Compound; Symmetry; Theory; Result; experimental value
beta-tridymite silica; #194; PBEsol; computed energy band gap 5.43 eV; SiO2 (amorphous, fused silica): band gap = 8.9 eV
nickel tantalate (NiTa2O6); #136; PBE+U; cell volume per atom 11.7 Å3/atom; volume = 11.33 Å³/atom (diffraction)